Calculated properties

melilite-type Ca2MgSi2O7
functional: rev-vdW-DF2
volume: 12.8 Å^3/atom
observed: volume = 12.82 Å³/atom (348 K, diffraction)

diaspore (AlO(OH)) (Pnma)
functional: r2SCAN
cohesive energy (Ec): 5.40 eV per atom

La2S3 (Pnma)
functional: rVV10
volume: 25.6 Å^3/atom
observed: volume = 25.78 Å³/atom (diffraction)

CeRu2Si2 (I4/mmm)
functional: LDA
elastic constant C33: 252 GPa
elastic constant C44: 76.4 GPa
elastic constant C66: 123 GPa
observed: C33 = 121.5 GPa (tetragonal ThCr2Si2-type, 300 K, elastic constants reported in earlier work)

scheelite-type BaWO4
functional: LDA
remark: of the electrons alone, at long wavelengths
real part of the refractive index: 1.91
double refraction: 0.00500
observed: refractive index = 1.84 (tetragonal, at 1064 nm)

BaZnF4 (Cmc21)
functional: r2SCAN+D3
bulk elastic modulus: 62 GPa

fluorite-type AuGa2
functional: r2SCAN
enthalpy of formation: -0.22 eV per atom

scheelite CaWO4
functional: PBE+D3
elastic constant C33: 124 GPa
elastic constant C44: 30.9 GPa
elastic constant C66: 38.1 GPa
observed: C33 = 127 GPa (tetragonal, single crystal, 298 K), C44 = 34 GPa (single crystal, 293 K), C66 = 40.7 GPa (scheelite, single crystal, 298 K)

Bi2Ge3O9 (P63/m)
functional: r2SCANh
volume: 14.9 Å^3/atom
observed: volume = 14.86 Å³/atom (diffraction)

YFe3 (R-3m)
functional: r2SCAN
spin moment per Y atom: 0.53 Bohr magnetons
spin moment per Fe atom: 2.69 Bohr magnetons
observed: ordered moment = 1.77 μB (polycrystal, for Fe, 2 K, mean over Fe sites)

Bi2MnTe4 (R-3m)
functional: BEEF-vdW
elastic constant C33: 16.3 GPa
elastic constant C44: 10.1 GPa
elastic constant C66: 17.6 GPa

InSb2S4Cl (C2/m)
functional: r2SCAN+rVV10, corrected for spin-orbit coupling
calculated Eg (direct): 1.77 eV
observed: band gap = 1.8 eV (UV-vis diffuse reflectance)

melilite-type Sr2CdGe2OS6
functional: PBE0
unit-cell parameter a: 9.679 angstrom
lattice constant c: 6.247 angstrom
observed: a = 9.608 Å (single crystal, 296 K, single-crystal X-ray diffraction)

Tl2Hg3Se4 (C2/c)
functional: revPBE
remark: it relaxed far from the starting structure
enthalpy of formation: -0.23 eV per atom

ZrIr (Pm-3m)
functional: HSE06
volume: 17.8 Å^3/atom
observed: volume = 18.26 Å³/atom (diffraction)

PtTe (R-3m)
functional: AM05
unit-cell parameter a: 3.965 angstrom
lattice constant c: 19.981 angstrom
observed: a = 3.961, c = 19.815 Å (ZrCl-type rhombohedral, 200 K, hexagonal setting, single crystal x-ray diffraction)